First-principles data

Ta2O5 (space group Cmmm); PBEsol; mean atomic volume 14 Å³ per atom [experiment: Ta2O5 (Pmmm): volume = 12.73 Å³/atom (diffraction)]
rutile-type ZrO2 (space group No. 136); HSE06@PBE; calculated maximum bandgap in the neighbourhood of the Fermi energy 5.606 eV; calculated HOMO-LUMO gap 5.606 eV [experiment: ZrO2 (phase not stated): band gap = 5.7 eV (approximate)]
Al2 Cu1 Ni1(110) slab (space group No. 123), 6.2 Å film; LDA; γ_surf 1.6 J/m²
ZrGeSi4N8 (space group Pm); PET-OMat-S (machine-learned potential); mean atomic volume 12 Å³ per atom